Formula, Space group, System, experiment, Functional, Remark, Result
CdMgO4Zn2, Amm2, "(010) surface, 4.0 Å film", -, PBE+D3(BJ), doubtful: it includes the strain energy of another functional's geometry, surface energy per unit area 2.9 J/m^2
zinc blende mercury telluride, -, -, "shear modulus = 14.6 GPa (290 K, Hill average from single-crystal stiffnesses), Young's modulus = 39.4 GPa (290 K, Hill average from single-crystal stiffnesses), C11 = 53.6 GPa (cubic), C12 = 36.6 GPa (cubic), C44 = 20.4 GPa (single crystal, 290 K), Poisson's ratio = 0.344 (isotropic average of measured elastic constants)", PET-MAD-S 1.6 (machine-learned potential), -, Hill shear modulus 8.85 GPa; E_VRH 24.62 GPa; C11 43.15 GPa; C12 35.26 GPa; C44 15.06 GPa; ν_H 0.392
yttrium hafnate (Y2Hf2O7), C2/m, -, -, hybrid DFT (HSE06), -, theoretical max. energy gap near E_F 5.946 eV; theoretical occupied-unoccupied gap 5.946 eV
MnP-type platinum silicide, -, -, -, DFT (PBE), -, density of states at the Fermi level 0.218 states/eV per atom
NbSi6W2, C2/m, "(100) surface, 16.0 Å film", -, DFT (PBE), -, average nearest-neighbor distance 2.593 Å; film thickness measured between the outermost atomic centers 14.41 Å; shortest interatomic distance 2.513 Å
Al2NP, P3m1, "(11-20) surface, 7.0 Å film", -, PBE+D3, -, ionization energy 5.3 eV
manganite (HMnO2), -, "chlorine-on-oxygen substitution (3-fold site), 1 in 16", -, HSEsol, doubtful, theoretical max. energy gap near E_F 0.742 eV
lutetium nickel borocarbide (LuNi2B2C), I4/mmm, "(100) surface, 6.9 Å film", -, rev-vdW-DF2, -, electronic density of states near the Fermi level (within about 0.2 eV) 0.503 states/eV per atom
orthorhombic lithium indium diselenide, -, "neutral indium monovacancy, 32-atom cell, from the pure elements", -, PET-OMat-S+D3(BJ) (machine-learned potential), -, defect formation enthalpy ΔH_f 4.1 eV
TaNbC2, P4/mmm, "(110) surface, 4.5 Å film", -, DFT (PBEsol), -, average nearest-neighbor distance 2.130 Å; film thickness measured between the outermost atomic centers 2.260 Å; shortest interatomic distance 2.117 Å
Ga4AlP5, Imm2, -, -, PBE+D4, -, reciprocal of the direction-averaged inverse hole effective mass 0.225 m_e
Ge3SiO8, C2, "Al substituting for Ge (site 2 of 2), 1 in 6", -, DFT (LDA), doubtful: it includes the strain energy of another functional's geometry, substitution energy E_sub -1.2 eV
MgZnAl4O8, F-43m, -, -, DFT (PBE), -, mixing energy relative to MgAl2O4 and ZnAl2O4 in the Fd-3m structure -1.649 meV per atom
SeTeW, P63mc, -, -, PBE+D3(BJ), -, E_form -0.3 eV atom⁻¹
MnP-type ruthenium monophosphide, -, -, -, PET-MAD-S 1.6 (machine-learned potential), -, E_form -0.6 eV atom⁻¹
3R-molybdenum diselenide, -, "sulfur-on-selenium substitution (site 2 of 2), 1 in 24", -, DFT (LDA), doubtful: it includes the strain energy of another functional's geometry, substitution energy E_sub -0.6 eV
Mo2S3Se3W, Cm, "atomically thin sheet, 1 layer", -, LAK, doubtful, ionization energy 5.6 eV
AuGe2, Fm-3m, "(311) surface, 7.5 Å film", -, DFT (LDA), -, E_vac − E_F 4.7 eV
HfS6Zr2, P-3m1, -, -, r2SCAN+D3(BJ), -, lattice parameter a 3.653 Å; lattice parameter c 17.54 Å
ordered Sn0.5Ge0.5O2, Immm, -, -, DFT (PBE), -, bulk modulus B_0 179 GPa
ordered Ga0.6Al0.4N, Cm, "neutral aluminum-on-gallium antisite defect (site 3 of 3), 30-atom cell, from the pure elements", -, SevenNet-0 (machine-learned potential), -, defect formation enthalpy ΔH_f -1.9 eV
VSi2, P3112, "As substituting for Si, 1 in 18", -, DFT (PBE), -, substitution energy E_sub 0.7 eV
LiNaO, F-43m, -, -, GW (G0W0@PBEsol), -, theoretical electronic band gap 5.1 eV
bcc molybdenum, -, "(001) surface, 7.8 Å film", "work function = 4.4 eV (single crystal, (001) face)", DFT (LDA), -, E_vac − E_F 4.3 eV
Ba4HfO12TiZr2, I4/mmm, -, -, DFT (PBEsol), doubtful, reciprocal of the direction-averaged inverse hole effective mass 1.216 m_e
zinc-blende CdTe, F-43m, "neutral Te vacancy, 32-atom cell, Cd-rich", -, WC, -, defect formation enthalpy ΔH_f 2.2 eV
Fe3Ni, -, "thin film exposing the (111) face, about 8 Å thick, with Pt for the outermost Fe", -, DFT (PBE), -, electronic density of states near the Fermi level (within about 0.2 eV) 0.799 states/eV per atom; degree of spin polarisation around E_F -50.73 %; highest spin magnetic moment among all atomic sites 2.767 μ_B
GaInSSe, P-3m1, "neutral indium-on-gallium antisite defect, 32-atom cell, from the pure elements", -, PBE+D3(BJ), -, defect formation enthalpy ΔH_f 0.1 eV
PbSiGe2, P3m1, "neutral Ge vacancy (next to 1 Pb and 3 Si), 32-atom cell", -, DFT (r2SCAN), -, average outward displacement of the defect's nearest neighbors -0.513 Å; displacement d_max of the most displaced host atom 2.140 Å
BiFe2LaO6, R3, "titanium-on-iron substitution (site 2 of 2), 12.5% Ti", -, DFT (PBEsol), -, electronic density of states near the Fermi level (within about 0.4 eV) 0.382 states/eV per atom; degree of spin polarisation around E_F -90.37 %; total spin magnetic moment of the cell 22 μ_B; highest spin magnetic moment among all atomic sites 3.554 μ_B
Ge3Si2Sn, P3m1, "(11-20) surface, 8.1 Å film, hydrogen-capped", -, revPBE, -, electron affinity 3.1 eV
Co2LiNaO4, C2/m, -, -, DFT (PBE), doubtful, theoretical electronic band gap 0.9 eV